MPB, on r²SCAN with the gap of HSE06 run on monoclinic Sr2CdWO6 finished: lower wavelength bound of a waveguide's anomalous-dispersion regime = 662 nm
PBEsol run on Zr4Co2N (Fd-3m) finished: elastic shear modulus = 72 GPa, tensile modulus = 189 GPa
r2SCAN run on Y3Au4Ga7 (Immm), (011) surface finished: E_surf = 1.05 J m-2
r²SCAN+rVV10 run on MgGa2Se2S2 (R-3m) finished: net magnetic moment μ = 0.00 μ_B/atom
r2SCAN run on Ti2GeC MAX phase (P63/mmc), spin-orbit: if heavy finished: logarithmic average phonon frequency ω_log in r2SCAN, including any spin-orbit correction = 24.6 meV, clean-limit London penetration depth (r2SCAN, with any spin-orbit correction) = 49 nm, clean-limit coherence length (r2SCAN, with any SOC correction) = 2860 nm, λ⟨ω²⟩ (r2SCAN, with any SOC correction) = 466 meV²
HSE06 run on Zn2TiON2 (Cmc21) finished: hole Fermi surface complexity factor (HSE06) = 2.0, mh* in the lightest direction (HSE06) = 0.87 m_e, HSE06 hole effective mass along the heaviest direction = 6.61 m_e, min[E_VB1(k) − E_VB2(k)] for the top two valence bands near the VBM (HSE06) = 0.25 eV, assured valence-band Fermi surface complexity factor Nv*K* from HSE06 = 2.0, assured hole density-of-states effective mass (HSE06) = 2.43 m_e
Boltzmann equation in r²SCAN, with U's mass set to 183.8 run on Lu6UO12 (R-3), temperature: 300, grain: 20, mass of: U, mass: 183.8 finished: r2SCAN Boltzmann-transport lattice thermal conductivity κ_lat at 300 K, averaged over x, y and z, with the mass of one element artificially changed = 4.82 W/m·K, maximum directional κL at 300 K from the r2SCAN phonon Boltzmann transport equation with one element's mass modified = 5.78 W/m·K, smallest principal component of the lattice thermal conductivity tensor at 300 K from the Boltzmann transport equation with r²SCAN and a modified mass for one element = 4.33 W/m·K, lattice thermal conductivity anisotropy κ_max/κ_min at 300 K with one element's mass changed (BTE, r2SCAN) = 1.33, isotopically pure average lattice thermal conductivity at 300 K (r2SCAN, BTE, one element's mass changed) = 4.82 W/m·K, mean relative phonon linewidth at 300 K (BTE, r2SCAN, one element's mass changed) = 2.10 %
r2SCAN run on Ho2O2S (P-3m1), (01-11) face (remark: 4f levels left out) finished: ionization potential (IP) = 5.43 eV
Boltzmann equation in r²SCAN run on PtVO4 (I41md) finished: coherence fraction κC/(κP + κC) at 300 K from r2SCAN BTE calculations = 1.96 %, mean relative phonon linewidth at 300 K (r2SCAN) = 1.1 %
r²SCAN, from the Fermi surface run on TiRh3 (Pm-3m) finished: average plasma frequency ωp = 6.09 eV
r²SCAN, for the best-conducting or the mean polarisation run on Co2Si3 (P-3m1) (remark: above a zero of ε1 at 0.63 eV that is too damped to count) finished: lowest plasmon energy for the most conductive or the average polarisation = 21.74 eV
r2SCAN run on Sr3Ga8 (Immm), (110) face finished: work function = 3.45 eV
r2SCAN run on Y3InO6 (Pnnm) finished: heat of formation = -3.29 eV atom⁻¹
Boltzmann equation in the hybrid HSE06 run on orthorhombic CrVO4 (Cmcm), temperature: 300 (remark: without scattering by spins) finished: mean phonon thermal conductivity at 300 K from Boltzmann transport with the HSE06 hybrid functional = 28.35 W/m·K, lattice thermal conductivity along the least conductive direction at 300 K (BTE, HSE06) = 26.73 W/m·K, κL anisotropy (max/min) at 300 K from the HSE06 phonon BTE = 1.12
PBEsol, harmonic run on NiSbAs (Pmn21), element: Sb finished: softest optical mode frequency at q = 0 in GGA-PBEsol (negative if unstable) = 95 1/cm, GGA-PBEsol frequency of the top Gamma-point phonon excluding the LO shift = 269 1/cm, lowest phonon frequency at cell-doubling q-points (PBEsol, negative if imaginary) = 58 1/cm, PBEsol frequency of the most unstable phonon mode (negative, or 0 if no mode is unstable) = 0 1/cm, highest phonon frequency calculated with PBEsol = 269 1/cm, centroid of the PBEsol phonon density of states = 168 1/cm
Boltzmann equation in r²SCAN+rVV10, with Ca's mass set to 87.6 run on BaCaSn (Pnma), temperature: 300, mass of: Ca, mass: 87.6 finished: wave-like tunneling fraction of the lattice thermal conductivity at 300 K from the Boltzmann transport equation in r2SCAN with the mass of one element altered = 6.17 %, relative weight of four-phonon processes in the scattering of heat-conducting phonons at 300 K after changing the mass of one atomic species (r2SCAN Boltzmann transport) = 7.7 %, phonon MFP at 50% κL accumulation at 300 K from the r2SCAN BTE with the atomic mass of one element modified = 22.6 nm, BTE-calculated LTC along the a axis at 300 K using r2SCAN with one element assigned a different mass = 1.40 W/m·K, κL along b at 300 K (r2SCAN, phonon BTE, modified mass for one element) = 1.84 W/m·K, c-axis lattice thermal conductivity at 300 K from the Boltzmann transport equation in r2SCAN with the atomic mass of one element altered = 1.49 W/m·K
r²SCAN+U run on K2Cu3Ge4SiO14 (P-1) finished: bulk modulus = 64 GPa
Boltzmann equation in the hybrid HSE06 run on In2AlP3 (Imm2), temperature: 300, grain: 20 finished: mean phonon thermal conductivity at 300 K from Boltzmann transport with the HSE06 hybrid functional = 35.21 W/m·K, lattice thermal conductivity along the least conductive direction at 300 K (BTE, HSE06) = 31.27 W/m·K, κL anisotropy (max/min) at 300 K from the HSE06 phonon BTE = 1.36, phonon ⟨Γ/ω⟩ at 300 K (HSE06, BTE) = 0.54 %, κC/(κP + κC) at 300 K (phonon BTE, HSE06) = 0.13 %, orientation-averaged phonon thermal conductivity at 300 K for a crystallite size of 20 nm, calculated with the HSE06 hybrid functional = 3.71 W/m·K
PBEsol run on LuFe4B (P6/mmm) finished: average transport spin polarization P (phonon scattering only) = 66 %, highest spin polarisation of the phonon-limited conductivity along any direction = 80 %, absolute value of the average spin polarisation of the phonon-limited current = 66 %, lowest principal resistivity ρ_min at 300 K (phonon scattering only) = 27.45 uOhm cm
r²SCAN+D4 run on orthorhombic ZnGeN2 (Pna21) finished: average volume per atom = 11.3 Å³/atom; vs experimental value: volume 11.40 Å³/atom (diffraction)
r²SCANh run on BaCr2O6 (Cmcm) finished: heat of formation = -2.29 eV atom⁻¹
PBEsol run on Ga2Te5 (I4/m), temperature: 300 finished: lattice thermal conductivity κl parallel to c at T = 300 K from Boltzmann transport calculations with the PBEsol functional = 3.07 W/m·K
HSE06 run on Bi2MgO6 (P-31m) finished: calculated energy gap = 2.14 eV; vs experimental value: Bi2MgO6 (P42/mnm): optical gap 1.61 eV (diffuse reflectance)
HSE06 run on SnMo2O8 (P2/c) finished: calculated direct band gap = 4.06 eV, crystallographic density Dx = 5.39 g/cm^3, decomposition energy (negative if stable) = 62 meV atom⁻¹